First-principles data

## LuLaRu6Si4 (space group P6/mmm), (0001)-plane biaxial strain: -1%
PET-OMAD-S (machine-learned potential) results
average volume per atom: 15.8 Å³/atom

## stannite Ag2ZnSnTe4, -3% uniaxial deformation along [001]
MACE-MPA-0 (machine-learned potential) results
average volume per atom: 33.1 Å³/atom

## SrSnO3 (space group Cmcm), at 7.5 GPa
PBE results
average volume per atom: 13.1 Å³/atom
experiment: SrSnO3 (Pnma) at ambient pressure: volume 13.13 Å³/atom (diffraction)

## MgSnO2 (space group P4mm), at 2 gigapascals
PET-MAD-S 1.6+D3(BJ) (machine-learned potential) results
average volume per atom: 16.0 Å³/atom

## fcc molybdenum
PBEsol results
average volume per atom: 15.5 Å³/atom
experiment: Mo (Im-3m): volume 15.57 Å³/atom (diffraction)

## W2IrAg (space group Pmm2), at 3 GPa
optB86b-vdW results
average volume per atom: 15.3 Å³/atom

## Ti8CN7 (space group Cmmm), (001)-plane biaxial strain: +2%
r2SCAN results
average volume per atom: 9.9 Å³/atom

## Lu4ScGaAl2O12 (space group R3)
SevenNet-0 (machine-learned potential) results
average volume per atom: 11.7 Å³/atom